[DFT-PBEsol] tetragonal LiO4Cl in P42/nmc (remark: doubtful): volume = 14.4 Å³ per atom [observed: LiO4Cl (Pnma): volume 11.91 Å³/atom (173 K, diffraction)]
[SOGGA] cubic NiSeTe in P213, at 7.5 GPa: volume = 17.3 Å³ per atom